DFT results

W2CGe (space group R3m)
functional: PBEsol
Debye characteristic temperature from elastic data: 320.7 K

CrVO4-type InPO4 (space group Cmcm)
functional: r2SCAN
Debye characteristic temperature from elastic data: 502.1 K

AlAgZr (space group P-6m2)
functional: PBEsol
Debye characteristic temperature from elastic data: 375.9 K

Sr3SSe2 (space group P-3m1)
functional: PBEsol
Debye characteristic temperature from elastic data: 286.4 K

Nb3Si5As (space group C2)
functional: HSE06
Debye characteristic temperature from elastic data: 663.9 K

WMoBa6O12 (space group R-3)
functional: PBEsol
Debye characteristic temperature from elastic data: 253.2 K

In3GaSbAs3 (space group Amm2)
functional: PBEsol
Debye characteristic temperature from elastic data: 240.5 K

CsGeF3 (space group P2_1/m)
functional: PBEsol
Debye characteristic temperature from elastic data: 151.7 K

RbVOCl4 (space group C2)
functional: PET-OMat-S (machine-learned potential)
remark: doubtful: it relaxed to a cell whose proportions differ from the given one's by over 8%
Debye characteristic temperature from elastic data: 116.7 K

ZnCuHfMg (space group F-43m)
functional: PBEsol
Debye characteristic temperature from elastic data: 332.8 K

BaSnN2 (space group I-42d)
functional: PBEsol
Debye characteristic temperature from elastic data: 284.0 K

Mg2CaNP (space group P4/mmm)
functional: PBEsol
Debye characteristic temperature from elastic data: 657.9 K

CoYH6 (space group R-3m)
functional: GAM
Debye characteristic temperature from elastic data: 533.7 K

InCuS2 (space group R3m)
functional: r2SCAN
Debye characteristic temperature from elastic data: 269.5 K
experiment: InCuS2 (I-42d): Debye temperature 273 K (calorimetric, low-temperature heat capacity)

TeSeO6 (space group R32), (2+2) SL
functional: PBEsol
Debye characteristic temperature from elastic data: 642.3 K

Mg2GeSiP4 (space group I-4)
functional: PBEsol
Debye characteristic temperature from elastic data: 409.7 K

PtCu2Ga (space group P4/mmm)
functional: PBEsol
Debye characteristic temperature from elastic data: 305.9 K

Zn3Sc2O6 (space group R3m)
functional: PBEsol
Debye characteristic temperature from elastic data: 479.1 K

AgPtMg2 (space group P4/mmm)
functional: PBEsol
Debye characteristic temperature from elastic data: 242.8 K

Al2GaZnIr2Ti3 (space group Amm2)
functional: PBEsol
Debye characteristic temperature from elastic data: 411.6 K

TiVMoCo (space group F-43m)
functional: SG4
Debye characteristic temperature from elastic data: 498.7 K

Zn6Cd2S5Se3 (space group P3m1)
functional: PBEsol
Debye characteristic temperature from elastic data: 274.5 K

SnZn4SiO8 (space group I-4)
functional: PBEsol
Debye characteristic temperature from elastic data: 357.8 K

Co3NiCu8 (space group P-3m1)
functional: EAM (force field)
Debye characteristic temperature from elastic data: 375.8 K

CdLiKS2 (space group P2/c)
functional: PBEsol
Debye characteristic temperature from elastic data: 181.0 K

Al2Ga3P3As2 (space group Imm2)
functional: GFN1-xTB (tight binding)
Debye characteristic temperature from elastic data: 357.9 K

LaPdTe (space group P-6m2)
functional: HSE06
Debye characteristic temperature from elastic data: 252.1 K

In3Sr (space group R-3m)
functional: PBEsol
Debye characteristic temperature from elastic data: 145.9 K

Tl2YLaTe2S2 (space group P2/m)
functional: PET-MAD-S 1.6 (machine-learned potential)
Debye characteristic temperature from elastic data: 184.7 K

NbW2MoSi8 (space group Cmmm)
functional: PBEsol
Debye characteristic temperature from elastic data: 643.6 K

B5PAs2Sb2 (space group Imm2)
functional: PET-OMat-S (machine-learned potential)
Debye characteristic temperature from elastic data: 575.2 K

NbAlSrBaO6 (space group F-43m)
functional: PBEsol
Debye characteristic temperature from elastic data: 611.5 K